Simulation summary

Within SevenNet-l3i5 (machine-learned potential), MnRuPt6 [Fm-3m] is found to have a Debye temperature ΘD from the average sound velocity of 275.6 K.
rhombohedral Ca4As2HBr [R-3m] was studied in r2SCAN meta-GGA, where its Debye temperature ΘD from the average sound velocity equals 267.5 K.
cubic TiMn2Ga [Fm-3m] was studied in DFT (PBEsol) (remark: doubtful), where its Debye temperature ΘD from the average sound velocity equals 476.8 K.
Within DFT (PBEsol), orthorhombic MgCdNi4Ga2 [Cmmm] (remark: doubtful: it relaxed to a cell whose proportions differ from the given one's by over 8%) is found to have a Debye temperature ΘD from the average sound velocity of 294.4 K.
Within r2SCAN meta-GGA, orthorhombic Pb3SnS4 [Cmmm] is found to have a Debye temperature ΘD from the average sound velocity of 242.6 K.
Hf2Pd3Au4 [C2/m] was studied in DFT (PBEsol), where its Debye temperature ΘD from the average sound velocity equals 259.3 K.
Within DFT (PBEsol), orthorhombic HfNb3Pt8 [Immm] is found to have a Debye temperature ΘD from the average sound velocity of 280.1 K.
LuAgS2 [I41md] was studied in r2SCAN meta-GGA, where its Debye temperature ΘD from the average sound velocity equals 248.4 K.
SrIn2S4 [I422] was studied in r2SCAN meta-GGA, where its Debye temperature ΘD from the average sound velocity equals 244.5 K.
Within DFT (PBEsol), orthorhombic W3SiC [Cmcm] is found to have a Debye temperature ΘD from the average sound velocity of 350.4 K.
Within HSE06 hybrid DFT, Ni3Sb [I4/mmm] is found to have a Debye temperature ΘD from the average sound velocity of 302.1 K.
Within DFT (PBEsol), Pd2ZrPb3 [Fmm2] is found to have a Debye temperature ΘD from the average sound velocity of 165.8 K.
KInI3 [R-3] was studied in DFT (PBEsol), where its Debye temperature ΘD from the average sound velocity equals 100.0 K.
orthorhombic BaZnInGa2 [Imm2] was studied in DFT (PBEsol), where its Debye temperature ΘD from the average sound velocity equals 251.3 K.
Within optPBE-vdW, rhombohedral NaScAg2Cl6 [R3] (remark: doubtful) is found to have a Debye temperature ΘD from the average sound velocity of 196.3 K.
orthorhombic Mg4La2PtAg [Amm2] was studied in DFT (PBEsol), where its Debye temperature ΘD from the average sound velocity equals 246.9 K.
BaAuGa2 [Cmcm] (on the lattice of BaCuGa2) was studied in r2SCAN meta-GGA, where its Debye temperature ΘD from the average sound velocity equals 204.3 K.
Within DFT (PBEsol), tetragonal MgCd4Se5 [I-4] is found to have a Debye temperature ΘD from the average sound velocity of 188.8 K.
Within PET-OMat-S (machine-learned potential), Ca2Rh [I4/mcm] is found to have a Debye temperature ΘD from the average sound velocity of 250.1 K.
Within r2SCAN meta-GGA, Ni5Al6 [Immm] is found to have a Debye temperature ΘD from the average sound velocity of 551.6 K.
Within DFT (PBEsol), L11 PtCu [R-3m] is found to have a Debye temperature ΘD from the average sound velocity of 332.6 K. In the lab, it shows a Debye temperature of 314 K (from the low-temperature heat capacity, on a sample with 50.44 at.% Pt).
Within r2SCAN meta-GGA, orthorhombic PdAu4 [Immm] is found to have a Debye temperature ΘD from the average sound velocity of 144.8 K.
monoclinic Cr2Mo5 [C2/m] was studied in r2SCAN meta-GGA, where its Debye temperature ΘD from the average sound velocity equals 479.1 K.
CaF2 [Pnma] was studied in DFT-LDA, where its Debye temperature ΘD from the average sound velocity equals 499.2 K. Measurements on CaF2 (phase not stated) find a Debye temperature of 474 K (17 to 328 K, calorimetric, mean value fitted over the temperature range, heat capacity Debye fit).